compound  space group  method  remark  calculated energy band gap [eV]  lab value
NiSO4·H2O  C2/c  PBEsol  -  1.48  -
orpiment (diarsenic trisulfide)  P21/c, #14  AM05  it relaxed far from the starting structure  2.18  band gap 2.7 eV (monoclinic alpha (orpiment), optical absorption)